Calculated properties

According to DFT-r2SCAN, Ba2GeSe4 (P21/m, monoclinic) has a cell length a of 7.101 Å, a cell parameter along the b axis of 7.139 Å and a lattice constant c of 9.202 Å. Experimentally, it has a = 6.996, b = 7.094, c = 9.174 Å (diffraction structure determination, on the paper's own axes).